Simulation summary

compound	space group	system	method	remark	result	experiment
Sc2AlN3(10-10) surface	P-3m1	film thickness 8.1 Å	PBE	-	conduction band minimum below the vacuum level 3.1 eV	-
zinc-blende GeC	-	arsenic on the carbon site (As_C), 1 in every 16 substituted	PBE+D3	-	theoretical largest eigenvalue gap in the neighborhood of the Fermi level 0.959 eV; theoretical energy gap between occupied and unoccupied states 0.000 eV	-
HfZrTiSiO8	P2	-	SevenNet-0 (machine-learned potential)	-	bulk modulus B_0 182 GPa	-
CaIn2(11-20) surface	P63/mmc	film thickness 4.9 Å	LDA	doubtful	DOS near E_F (about ±0.2 eV) 0.777 states/eV per atom	-
NaCdP	P63mc	-	r2SCAN	-	theoretical largest eigenvalue gap in the neighborhood of the Fermi level 0.536 eV; theoretical energy gap between occupied and unoccupied states 0.536 eV	-
CuPt-ordered InAlP2(11-20) surface	R3m	film thickness 4.0 Å	PBEsol+D3(BJ)	-	theoretical minimum vertical band gap 2.084 eV	Al0.5In0.5P (alloy, F-43m): smallest direct gap 2.69 eV (film, 5 K)
hcp Au(10-10) surface	P63/mmc	film thickness 5.0 Å	PBE	-	nearest-neighbor distance averaged over all atoms 2.849 Å; height difference between the highest and lowest nuclei in the film 2.656 Å; min. internuclear distance 2.849 Å	-
argutite (GeO2)	-	(100) face, film thickness 11.1 Å	MACE-MPA-0 (machine-learned potential)	-	specific surface energy 0.9 J/m²	-
GdB3O6	C2/c	yttrium on the gadolinium site (Y_Gd), 1 in every 4 substituted	MACE-MPA-0+D3(BJ) (machine-learned potential)	-	substitutional energy -0.1 eV	-
Hf5N5O2	C2/m	neutral hafnium vacancy (V_Hf) (next to 5 N and 1 O), simulation box of 36 atoms	r2SCAN	-	average nearest-neighbor outward relaxation at the defect site 0.164 Å; greatest distance moved by any host atom 0.323 Å	-
Cd4MgZn3Te8	I-4m2	-	PET-OMAD-S+D3(BJ) (machine-learned potential)	-	bulk modulus B_0 47 GPa	-
SrCa2AsBr3	P4/mmm	-	PET-OMat-S (machine-learned potential)	-	aggregate shear-wave velocity V_S 2.436 km/s; elastic Debye temperature θ_D 252.5 K	-
HfZrC2	R-3m	neutral C vacancy, 28-atom cell	PBE	-	DOS near E_F (about ±0.4 eV) 0.193 states/eV per atom	-
InGaNAs	R3m	-	PBE	-	DOS near E_F (about ±0.2 eV) 0.097 states/eV per atom	-
LiGaAsI	R3m	cadmium on the lithium site (Cd_Li), doped with 25% cadmium	PBE	doubtful	unit cell dimension c 22.65 Å	-
1T-SnSe2	P-3m1	2D sheet, 5 layers thick	PBE+D3	-	valence band maximum below the vacuum level 5.8 eV	-
MnSe	P63/mmc	-	PBEsol	not the ground state	length of lattice vector a 3.771 Å; unit cell dimension c 5.704 Å; theoretical density 6.332 g cm⁻³; nearest-neighbor distance averaged over all atoms 2.602 Å; min. internuclear distance 2.602 Å	a = 3.87, c = 6.3 Å (NiAs type, powder, 4.2 K, neutron diffraction); MnSe (Fm-3m): density 5.55 g/cm³ (288 K)
InGaAlAs3	Cm	tin on the gallium site (Sn_Ga) (site 2 of 2), 1 in every 6 substituted	LDA	-	length of lattice vector a 15.13 Å; unit-cell edge length b 4.100 Å; unit cell dimension c 9.719 Å; doped-site bond distance d_avg, averaged over the 4 nearest neighbours 2.621 Å; atomic volume change ΔΩ/Ω_0 1.884 %	-
MgHg2	-	slab cut parallel to the (001) plane, ~14 Å thick, indexed on the ordered crystal's axes, outermost Hg replaced by Cd	PBEsol	-	DOS near E_F (about ±0.2 eV) 0.379 states/eV per atom	-
K2AgBi	Cmcm	-	PW91	-	effective mass of electrons 0.16 mₑ	-
GeSiO4	P21	neutral silicon vacancy (V_Si), simulation box of 24 atoms	PBEsol	doubtful	maximum local spin moment 0.798 Bohr magnetons	-
BaSrAu10	P6/mmm	-	PBE	doubtful: it includes the strain energy of another functional's geometry	enthalpy of mixing ΔH_mix from the P6/mmm end members BaAu5 and SrAu5 1.000 meV per atom	-
LaCr2BO6	R32	-	MS2	-	maximum local spin moment 2.642 Bohr magnetons	-
Bi2TaNbSe8	-	2D sheet	SCAN	doubtful: it includes the strain energy of another functional's geometry	heat of formation -0.5 eV per atom	-
δ-TiH2(111) surface	Fm-3m	film thickness 12.8 Å	MACE-MPA-0 (machine-learned potential)	-	specific surface energy 1.4 J/m²	-
AlInGa10Te10Se2	-	2D sheet	PBEsol	doubtful	conduction band minimum below the vacuum level 4.0 eV	-
Mg2Zn3Te5	Cm	indium on the zinc site (In_Zn) (site 3 of 3), 1 in every 9 substituted	PBEsol	-	length of lattice vector a 7.672 Å; unit-cell edge length b 4.428 Å; unit cell dimension c 18.27 Å; doped-site bond distance d_avg, averaged over the 4 nearest neighbours 2.899 Å; atomic volume change ΔΩ/Ω_0 2.560 %	-
Y2AlInN4	Pmm2	-	revPBE	doubtful: the cell and its end members may not have kept one structure	enthalpy of mixing ΔH_mix from the Pmmm end members Y3InN4 and Al3InN4 101.5 meV per atom	-
NbWS3Se	P3m1	Mo substituting for Nb, 1 in 4	PBE+D3(BJ)	-	substitutional energy 0.4 eV	-
NaMgBO3	C2/c	silicon on the boron site (Si_B), 1 in every 6 substituted	PBE	-	total magnetization of the cell 1.001 Bohr magnetons; maximum local spin moment 0.216 Bohr magnetons	-
corundum-type In2O3(10-11) surface	-	film thickness 4.6 Å	HSE06@PBE	-	theoretical VBM–CBM gap 2.4 eV	bulk In2O3 (corundum (α), R-3c): optical gap 3.7 eV
HfTaSSe3	Cm	-	PBE+D3(BJ)	-	mean atomic volume 22 Å^3/atom	-